DFT results

crystal, symmetry, system, observed, method, remark, result
NaAlSnPbO6, R3, -, -, WC, -, hole conductivity effective mass (directional harmonic mean) 3.101 m₀
CsReCl6, -, "(11-20) thin film, ≈14-Å-thick layer, indices in the ordered crystal's lattice basis", -, HSE06, -, E_vac − E_VBM 7.20 eV
Pt3Ni5Ge3Si5, Cm, "Co substitutional on Ni (CoNi) (next to 3 Ge, 3 Ni, 1 Pt and 3 Si), substitution level 1/10", -, r2SCAN, -, substitution energy 0.03 eV
Pb5CdS6, C2/m, "Bi substitutional on Pb (BiPb) (site 3 of 3), substitution level 1/15", -, BEEF-vdW, -, substitution energy 1.11 eV
(100) LaNbPO surface, P4/nmm, d_slab = 12.0 Å, -, HSE06, -, calculated E_gap 0.00 eV
(100) IrPdGe2 surface, Pmn21, d_slab = 10.9 Å, -, optB88-vdW, -, WF 4.66 eV
Ta4AlGe, I422, "neutral Ta-on-Ge antisite, 24-atom cell, from the pure elements", -, optB88-vdW, doubtful: it includes the strain energy of another functional's geometry, formation energy 2.89 eV
Ba2Mg4InGa3, P-4m2, "Li substitutional on Mg (LiMg) (site 2 of 3), substitution level 1/16", -, HSE06, doubtful: it includes the strain energy of another functional's geometry, substitution energy 0.44 eV
Y2Ni6AlTl3, C2/m, -, -, PBEsol, -, cell volume per atom 16.7 A^3/atom
La2ScTe2S2, I4/mmm, -, -, r2SCAN+SOC, -, DOS near EF (about ±0.4 eV) 0.769 states/eV per atom
(100) K3OBr surface, P4/mbm, d_slab = 18.2 Å, -, r2SCAN+D3(BJ)-ATM, -, surface formation energy 0.37 J m-2
(110) ZrIrPdAl surface, F-43m, d_slab = 9.0 Å, -, HSE06, -, calculated E_gap 0.00 eV
Mg3Pt12Ag, P4/mmm, "neutral Mg-on-Pt antisite (site 3 of 5), 32-atom cell", -, r2SCAN, -, DOS near EF (about ±0.4 eV) 0.699 states/eV per atom
GaAlNP, Cm, "neutral missing N atom (VN) (site 1 of 3), vs. pure elements, 36 atoms/cell", -, PBEsol, -, formation energy 3.45 eV
Tl6SI4, P4/mnc, "In substitutional on Tl (InTl) (site 1 of 2), substitution level 1/24", undoped Tl6SI4 (P4/mnc): band gap 2.04 eV, PBEsol, -, calculated maximum gap around the Fermi energy 1.168 eV; calculated gap between the highest occupied and lowest unoccupied levels 1.168 eV
CoSe, -, "As substitutional on Se (AsSe) in a sheet, substitution level 1/18", -, r2SCAN, -, lattice parameter a 3.702 Å; out-of-plane distance between the outermost atoms 3.055 Å; ⟨d⟩ from the doped site to its 4 NNs 2.260 Å; change in the in-plane area per atom -0.231 %
Ba2VO4, P21/c, "Se substitutional on O (Se(O)) (site 3 of 4), substitution level 1/16", -, r2SCAN+rVV10, -, total spin magnetic moment of the cell 4 μ_B; largest local magnetic moment (spin contribution) 0.730 μ_B
Sc2Cu10Ga13Si, Cm, -, -, r2SCAN, -, DOS near EF (about ±0.4 eV) 0.247 states/eV per atom
La6RhSn2, P31m, "neutral missing La atom (VLa) (12-fold site), vs. pure elements, 27 atoms/cell", -, PET-OMat-S (machine-learned potential), doubtful: it relaxed to a cell whose proportions differ from the given one's by over 8%, formation energy 1.34 eV
ZrGeSeTe3, Cmc21, -, -, HSE06+D3, -, cell volume per atom 29.3 A^3/atom
NiGeP3, Cc, "(010) surface, 21.1 Å film", -, PBEsol, -, DOS near EF (about ±0.2 eV) 0.292 states/eV per atom
(11-20) SrAlSiH surface, P3m1, d_slab = 4.2 Å, "bulk SrAlSiH (P3m1): optical gap 0.63 eV (at an unstated temperature, by optical absorption)", GW (G0W0 from r2SCAN), -, calculated E_gap 1.82 eV
YPt2Pd, P4/mmm, -, -, r2SCAN+rVV10, -, DOS near EF (about ±0.4 eV) 0.635 states/eV per atom
Ca2FeReO6, P21/c, "(010) surface, 8.3 Å film", -, vdW-DF2, doubtful, WF 4.52 eV